[DFT (LDA)] ScNbGa2 (Pmmm, no. 47): average DOS within approximately ±0.2 eV of the Fermi level = 0.596 states/eV per atom, mean carrier speed at the Fermi energy = 4.299 10⁵ m/s
[r²SCAN+rVV10] W3VS8 (Pmm2, no. 25), under uniaxial strain of +1.6% in the [100] direction: average DOS within approximately ±0.4 eV of the Fermi level = 0.221 states/eV per atom
[AM05] Co (Im-3m, no. 229): average DOS within approximately ±0.2 eV of the Fermi level = 1.484 states/eV per atom, mean carrier speed at the Fermi energy = 3.192 10⁵ m/s, spin polarization ratio near the Fermi energy = -80.30 %, largest atomic spin magnetic moment = 1.788 Bohr magnetons; vs experimental value: Co (Im-3m): ordered moment 1.7 μB (film, for Co)
[PET-OMat-S (machine-learned potential)] Co2HfWO8 (Amm2, no. 38) (remark: not the ground state): min. optical phonon freq. at Γ (imag. as negative) = 69.71 1/cm
[DFT-PBEsol] CaAuGe (P-62m, no. 189): average volume per atom = 20.3 Å³/atom; vs experimental value: CaAuGe (Pnma): volume 20.76 Å³/atom (diffraction)
[PET-MAD-S 1.6 (machine-learned potential)] Hf2ZrTiN4 (Pmm2, no. 25): average volume per atom = 11.3 Å³/atom
[PBE+D3(BJ)] Sc2SeTe2 (R-3m, no. 166): crystal density = 5.435 g cm⁻³, nearest-neighbor distance averaged over all atoms = 2.816 Å, unit-cell parameter a = 3.931 Å, length of lattice vector c = 29.05 Å, ⟨d⟩ from the Sc site to its 6 NNs = 2.816 Å
[DFT (LDA)] Pb4P2S5Te2 (R-3m, no. 166): E_f = -0.45 eV atom⁻¹
[PET-OMat-S (machine-learned potential)] TiBi2AlO6 (R-3, no. 148), +2.4% biaxial strain parallel to (0001), zero out-of-plane strain: E_strain = 14.08 meV per atom, mean in-plane stress (negative in compression) = 7.485 GPa
[DFT-PBE] Ru2PtNi (C2/m, no. 12): average DOS within approximately ±0.2 eV of the Fermi level = 1.497 states/eV per atom, mean carrier speed at the Fermi energy = 2.993 10⁵ m/s
[MACE-MPA-0 (machine-learned potential)] LaScB2Se6 (R-3, no. 148): average volume per atom = 25.7 Å³/atom
[DFT (r2SCAN)] KScZr2O6 (Amm2, no. 38): crystal density = 4.263 g cm⁻³, nearest-neighbor distance averaged over all atoms = 2.095 Å, unit-cell parameter a = 8.225 Å, unit-cell edge length b = 5.716 Å, length of lattice vector c = 6.007 Å, ⟨d⟩ from the Zr site to its 4 NNs = 2.044 Å